1. Hf3Ni20B6 (Fm-3m), Ni 2p core level, reference: NiAl, in space group 221: r2SCAN binding energy below the Fermi energy 852.65 eV, core-level shift -0.15 eV, initial-state CLS 0.05 eV, BE shift due to core-hole screening -0.20 eV
2. SrV3O7 (Pmmn): r2SCAN+U (remark: has imaginary modes; without LO-TO splitting) maximum zone-center phonon frequency (no LO-TO splitting) 1018 cm⁻¹
3. SrNi₂O₄ (No. 11): HSE06 electronic dielectric constant 5.21, index of refraction 2.28, optical anisotropy Δn 0.555, optical reflectivity at photon energies below E_g 0.153, electronic dipole polarizability 11.7 Å³ per formula unit
4. Cu3TaTeSe3 (R3m): r2SCAN rms atomic displacement of copper per Cartesian direction at 298 K 0.120 angstrom, rms atomic displacement of tantalum per Cartesian direction at 298 K 0.082 angstrom, rms atomic displacement of tellurium per Cartesian direction at 298 K 0.101 angstrom, rms atomic displacement of selenium per Cartesian direction at 298 K 0.102 angstrom
5. La₂FeGaO₆ (No. 14): r2SCAN+U Ga–O nearest-neighbor distance 1.98 angstrom, Fe–O nearest-neighbor distance 2.01 angstrom, La–O nearest-neighbor distance 2.41 angstrom
6. Ho₂HgO₄ (No. 12), at T = 300 K: r2SCAN cubic-to-harmonic force ratio in percent at classical thermal displacements 16, percentage contribution of four-phonon processes to the scattering of heat-carrying phonons 8, percentage contribution of tunneling to thermal conductivity 6
7. Cd4Te3Se (Pmm2): r2SCAN and r2SCAN+rVV10 electronic dielectric constant 7.32, ε_ion 3.14, index of refraction 2.71, optical anisotropy Δn 0.006, optical reflectivity at photon energies below E_g 0.212, electronic dipole polarizability 42.7 Å³ per formula unit
8. CuAl (No. 51): r2SCAN pressure dependence ∂ν_i/∂P of the highest-frequency vibration 5.5 cm-1/GPa, Grueneisen coefficient of the highest-lying vibrational mode 2.21, smallest Gruneisen parameter of phonon modes at 50 cm-1 and above 1.57, bulk modulus (K) 132 GPa
9. Mg₂Al₂Te₂S₃ (No. 164): r2SCAN+rVV10 relative change in cell parameter a (%) for a relative volume change of 1% 0.22, axial strain ε_c (%) at a volume strain of 1% 0.56
10. Al(IO₃)₃ (No. 173), at T = 600 K: r2SCAN lattice thermal conductivity (k_L) 1.3 W/(m·K), k_L (no isotope scattering) 1.3 W/(m·K), lattice thermal conductivity at a crystallite size of 100 nm 1.2 W/(m·K), phonon thermal diffusivity D_ph 0.50 mm²/s, isochoric volumetric heat capacity 2.66 MJ/(m³ K), anharmonic phonon linewidth as a percentage of phonon frequency (weighted by heat capacity) 4.1
11. Ca₂Ta₂O₇ (No. 36), mobile holes (h⁺): r2SCAN with spin–orbit coupling maximum power factor divided by relaxation time at 300 K 12 ×10¹⁰ W/(m K² s), maximum power factor divided by relaxation time at 600 K 19 ×10¹⁰ W/(m K² s), maximum power factor divided by relaxation time at 900 K 24 ×10¹⁰ W/(m K² s)
12. NiS₃O₉ (No. 9): r2SCAN+U and HSE06 C46 -1.3 GPa
13. Cd₂SnO₄ (No. 55): r2SCAN atomic volume 12.7 Å³/atom; vs measured: volume = 12.51 Å³/atom (diffraction)
14. MnFe₁₅ (No. 221): r2SCAN average linear CTE at 1000 K 14.7 ppm/°C, average linear CTE at 1300 K 15.0 ppm/°C
15. SrSiAs2 (I-42d): r2SCAN+rVV10 (remark: without LO-TO splitting) maximum zone-center phonon frequency (no LO-TO splitting) 407 cm⁻¹
16. CoPdTeO₆ (No. 163): r2SCAN+U rms atomic displacement of cobalt per Cartesian direction at 298 K 0.073 angstrom, rms atomic displacement of palladium per Cartesian direction at 298 K 0.054 angstrom, rms atomic displacement of tellurium per Cartesian direction at 298 K 0.055 angstrom, rms atomic displacement of oxygen per Cartesian direction at 298 K 0.074 angstrom